Computed values

cubic CsCaBr₃
functional: PBEsol
volume: 35.9 Å³ per atom

Au in Fm-3m
functional: PBEsol
volume: 17.0 Å³ per atom
experiment: volume = 16.96 Å³/atom (diffraction)

rhombohedral Nb₃MoS₈ in R3m
functional: GFN1-xTB (tight binding)
volume: 16.2 Å³ per atom

cubic AlN in Fm-3m
functional: SevenNet-l3i5 (machine-learned potential)
volume: 8.4 Å³ per atom
experiment: AlN (P63mc): volume = 10.43 Å³/atom (diffraction)

monoclinic HfZrGe₂O₈ in C2/m
functional: PBE
volume: 11.4 Å³ per atom

trigonal In₂AlAs₂Sb in P3m1, at 2 gigapascals
functional: LDA
volume: 26.6 Å³ per atom

tetragonal Fe₂OSe in I-4m2
functional: PET-OMat-S (machine-learned potential)
remark: not the ground state
volume: 15.7 Å³ per atom

Na2SrGeS4 in I-42m, -1.5% uniaxial strain along [001]
functional: r²SCAN
volume: 23.8 Å³ per atom
experiment: unstrained Na2SrGeS4 (R3c): volume = 23.15 Å³/atom (296 K, diffraction)

rhombohedral Mg₄CdSe₅ in R3m
functional: PBE
volume: 27.5 Å³ per atom

trigonal Cd₂SeTe in P3m1
functional: PBE
volume: 33.1 Å³ per atom

Rb4SnO4 in P-1, +1% uniaxial strain along [100]
functional: MACE-MPA-0 (machine-learned potential)
volume: 24.0 Å³ per atom
experiment: unstrained Rb4SnO4 (P-1): volume = 22.45 Å³/atom (293 K, diffraction)

wurtzite GaAs in P6₃mc
functional: PBE
volume: 24.0 Å³ per atom
experiment: GaAs (F-43m): volume = 22.59 Å³/atom (diffraction)

HfZrS4 in P-4m2
functional: PET-OMat-S (machine-learned potential)
volume: 20.8 Å³ per atom

orthorhombic GeSi₃O₈ in Pmmm, +2.4% equibiaxial strain in (001)
functional: PET-OMAD-S+D3(BJ) (machine-learned potential)
volume: 8.5 Å³ per atom

monoclinic BaSnS₂ in P2₁/c
functional: PET-OMat-S (machine-learned potential)
volume: 31.0 Å³ per atom
experiment: volume = 28.57 Å³/atom (diffraction)

tetragonal Ba₂TiSnO₆ in P4/mmm, +1.5% equibiaxial strain in (001)
functional: PBE
volume: 14.2 Å³ per atom